Simulation summary

Within SevenNet-0 (machine-learned potential), palladium chromium nickel oxide (Pd2CrNiO4) [P2/m] is found to have a volume of 12.0 Å³ per atom. Within PET-OMAD-S+D3(BJ) (machine-learned potential), WS2 (tungsten disulfide) [P6_3/mmc] is found to have a volume of 16.5 Å³ per atom. In experiments on WS2 (P63/mmc), the volume is 17.68 Å³/atom (diffraction). Within DFT (PBE), hexagonal FeSe [P63/mmc] is found to have a volume of 15.9 Å³ per atom. When it is measured, the volume is 17.06 Å³/atom (diffraction). cadmium magnesium gallium oxide (CdMgGa4O8) [F-43m] ((001) plane strained biaxially by +1%) was studied in DFT (PBEsol), where its volume equals 11.1 Å³ per atom.